Calculated properties

- CoMnV$_{2}$ (P4/mmm, #123): DFT (PBEsol) mean density of states in a window of roughly ±0.2 eV centred on E$_{F}$ 0.876 states/eV per atom, average Fermi velocity 2.551 10⁵ m/s, spin polarization near the Fermi level 38.24 %, largest atomic spin magnetic moment 1.145 μ_B
- LuCsC$_{2}$O$_{6}$ (C2/c, #15), +2% uniaxial strain along [100]: DFT (PBEsol) electron effective mass 1.04 m_0
- AlCuAg (Imm2, #44), at 3 GPa: DFT (PBEsol) volume 13.9 Å3/atom
- TaSiCSn (P3m1, #156): DFT (PBE) mean density of states in a window of roughly ±0.2 eV centred on E$_{F}$ 0.729 states/eV per atom
- YSbTeSe (R3m): DFT (LDA) mean density of states in a window of roughly ±0.2 eV centred on E$_{F}$ 0.477 states/eV per atom, average Fermi velocity 4.562 10⁵ m/s
- wurtzite GaAs: GFN1-xTB (tight binding) (remark: without LO-TO splitting) highest phonon wavenumber at q = 0 (without LO–TO splitting) 216 cm^-1; vs experimental value: GaAs (P63mc): highest zone-centre phonon 267 cm⁻¹ (nanostructure, Raman scattering at room temperature)
- CdHgSr$_{4}$Ge$_{2}$ (R$\bar{3}$m, #166), -1% biaxial strain in the (11-20) plane: DFT (PBEsol) cell length c 26.49 Å, calculated density 5.917 g/cc, average distance from each atom to its closest neighbor 3.301 Å, shortest Ge–X distance (X in the first shell) 3.295 Å, d$_{max}$ from Ge to its first coordination shell 3.364 Å, strain component in the direction normal to (11$\bar{2}$0) 0.534 %
- TiZr$_{2}$HfN$_{4}$ (C2/m, #12), -1% uniaxial strain along [001]: DFT (r2SCAN) mean density of states in a window of roughly ±0.2 eV centred on E$_{F}$ 0.361 states/eV per atom, E$_{strain}$ 1.291 meV/atom, uniaxial stress (tension positive) -3.531 GPa
- AlYN$_{2}$ (R$\bar{3}$m, #166): DFT (LDA) (remark: without LO-TO splitting) highest phonon wavenumber at q = 0 (without LO–TO splitting) 637 cm^-1
- Bi$_{2}$Sn$_{2}$Ni$_{3}$ (Cm, #8), at 3 GPa: DFT (PBEsol) d$_{max}$ from Bi to its first coordination shell 2.776 Å, ΔV/V$_{0}$ -2.731 %
- In2PAs (P-4m2): DFT (PBEsol) lattice parameter a 4.230 Å, cell length c 5.985 Å, calculated density 5.203 g/cc, average distance from each atom to its closest neighbor 2.577 Å
- CdZnTe2 (P-4m2), +1.6% uniaxial strain along [001], other dimensions held: DFT (PBE) (remark: doubtful) total (electronic + ionic) dielectric constant 13.5
- GeSi$_{2}$ (I$\bar{4}$m2, #119): SCAN volume 20.9 Å3/atom
- In$_{2}$SeS (P$\bar{6}$m2, #187): PBE+D3(BJ) volume 27.9 Å3/atom
- AlGa2InSb4 (Pmm2, orthorhombic), [010] axis strained uniaxially by +3%: DFT (PBE) d$_{max}$ from Ga to its first coordination shell 2.748 Å, mean lateral strain ε$_{lat}$ -0.768 %
- SnSi$_{4}$C$_{5}$ (R3m, #160): DFT (PBE) bulk modulus B$_{0}$ 188 GPa